With PBEsol, we obtain for GaIn4P3Sb2 (R3m, rhombohedral) (under biaxial strain of -0.75% in the (0001) plane) a mean atomic volume of 27.6 A^3/atom.
With PBE, we obtain for AlFe2BiO6 (R3, rhombohedral) (under biaxial strain of -0.8% in the (0001) plane) a perpendicular strain ε_⊥ along the (0001) normal of 0.833 %.
Measurements on unstrained RhCuO2 (R-3m) find a volume of 11.71 Å³/atom (diffraction). With PET-OMAD-S (machine-learned potential), we obtain for 3R-RhCuO2 (-1.6% axial strain in the [1-100] direction) a mean atomic volume of 11.4 A^3/atom.
With PBEsol, we obtain for Ga2InP2As (I-4m2, tetragonal) a mean atomic volume of 22.7 A^3/atom.
Calculations on GeBi3SbS7 (P3m1, trigonal) with r2SCAN+rVV10 yield a hole effective mass m_h* harmonically averaged over directions of 0.410 mₑ.
Calculations on PbSiS4 (I-4, tetragonal) (at 6 gigapascals) with B3PW91 (remark: doubtful: the step to a band edge, which was taken from another method's bands, may not hold here) yield a theoretical E_gap of 1.31 eV.
Calculations on Mn7MgO12 (R-3, rhombohedral) with r2SCAN yield a largest local magnetic moment (spin contribution) of 3.890 μ_B.
Calculations on YBCO (YBa2Cu3O7) with rSCAN (remark: doubtful) yield a density of electronic states g(E) within roughly 0.4 eV on either side of the Fermi level of 0.264 states/eV per atom.
With PBE, we obtain for FeSbS4 (Cmmm, orthorhombic) (remark: doubtful: the average over energy may be far from the value at the Fermi level itself, and can even change the other way) a density of electronic states g(E) within roughly 0.4 eV on either side of the Fermi level of 0.661 states/eV per atom.
With PBE, we obtain for MoNi (P4/mmm, tetragonal) a lowest Γ-point phonon frequency excluding acoustic modes (imaginary reported as negative) of 174.8 cm^-1.
Calculations on In2PSb (P3m1) with SevenNet-l3i5 (machine-learned potential) (remark: without LO-TO splitting) yield an ω_max(Γ) of 298 cm^-1.
Calculations on HgCdMgS3 (P3m1, trigonal) with GW (G0W0@PBE) yield a theoretical minimum direct energy gap of 1.337 eV.
Calculations on SnGeSi5C5 (Cm, monoclinic) (under biaxial strain of -2% in the (001) plane) with PET-MAD-S 1.6 (machine-learned potential) yield a mean atomic volume of 16.8 A^3/atom.
With Tersoff (force field), we obtain for 4H-SiC (-0.8% axial strain in the [0001] direction) a lowest Γ-point phonon frequency excluding acoustic modes (imaginary reported as negative) of 214.3 cm^-1.
With LDA, we obtain for InAlO3 (R32) (remark: without LO-TO splitting) an ω_max(Γ) of 686 cm^-1.
In experiments on ZrO2 (tetragonal, P42/nmc), the electronic permittivity is 4.9 (orientation average). Calculations on anatase-type ZrO2 (I41/amd) with PBEsol yield a lowest Γ-point phonon frequency excluding acoustic modes (imaginary reported as negative) of 128.2 cm^-1 and a mean clamped-ion dielectric constant of 4.476.
With LDA, we obtain for Sr2MnPtO6 (P4/mmm) (remark: doubtful) a largest local magnetic moment (spin contribution) of 2.521 μ_B.
Calculations on Ta2GaScO8 (Imm2, orthorhombic) (at 7.5 gigapascals) with PBE yield a cell parameter a of 6.599 angstrom, a unit-cell edge length b of 6.661 angstrom, a lattice parameter c of 6.176 angstrom, a mass per unit volume of 7.396 g/cm^3, a mean NN distance of 1.969 angstrom and a shortest Ta–neighbor distance in the first coordination shell of 1.929 angstrom.
Calculations on MoWN2 (P63/mmc, hexagonal) with LDA yield a density of electronic states g(E) within roughly 0.2 eV on either side of the Fermi level of 0.364 states/eV per atom.
With PBEsol, we obtain for Ni4N (P-43m, cubic) (under biaxial strain of -1% in the (001) plane) a mean atomic volume of 10.3 A^3/atom.
With LDA, we obtain for SnGe (F-43m) a mean atomic volume of 28.3 A^3/atom.
With PBE+U, we obtain for Hg2TiMnO6 (P4/mmm) a total magnetic moment per atom of 0.32 μB/atom.
Calculations on SbTiO3 (Pm-3m, cubic) (at 4 gigapascals) with SCAN yield a density of electronic states g(E) within roughly 0.2 eV on either side of the Fermi level of 0.419 states/eV per atom.
Calculations on TiLi8O6 (P63cm, hexagonal) with rigid-ion Morse (force field) yield a mean atomic volume of 9.8 A^3/atom.
With PBE, we obtain for AlGa2ScN4 (P3m1, trigonal) (at 4 gigapascals) a dilatation ΔV/V of -2.314 %.
With r2SCAN, we obtain for W2GeSi3 (P2/m, monoclinic) ([001]–[010] shear strain: +2.25%) a density of electronic states g(E) within roughly 0.4 eV on either side of the Fermi level of 0.127 states/eV per atom, an energy relative to the unstrained structure of 3.743 meV per atom and a shear stress of 3.804 GPa.
Calculations on GaCuSe2 (I41/amd, tetragonal) with PBEsol yield a density of electronic states g(E) within roughly 0.2 eV on either side of the Fermi level of 0.399 states/eV per atom.
Calculations on CuBa2O2Cl (R-3m, rhombohedral) with PBEsol (remark: without LO-TO splitting) yield an ω_max(Γ) of 645 cm^-1.
Calculations on Ni2CoIn3 (Cmmm) with rSCAN (remark: doubtful: the average over energy may be far from the value at the Fermi level itself, and can even change the other way) yield a density of electronic states g(E) within roughly 0.2 eV on either side of the Fermi level of 0.564 states/eV per atom.
With MACE-MPA-0 (machine-learned potential), we obtain for TlSe-type InKS2 a formation energy per atom of -0.92 eV atom⁻¹.
Calculations on AgCo (P63/mmc, hexagonal) with MACE-MPA-0 (machine-learned potential) yield a mean atomic volume of 14.7 A^3/atom.
Calculations on Sn2MgO3 (Cmc21, orthorhombic) (lattice fixed to that of MgZn2O3) with PBEsol yield a mean NN distance of 1.936 angstrom and an average Sn-site bond length (4 nearest neighbors) of 2.155 angstrom.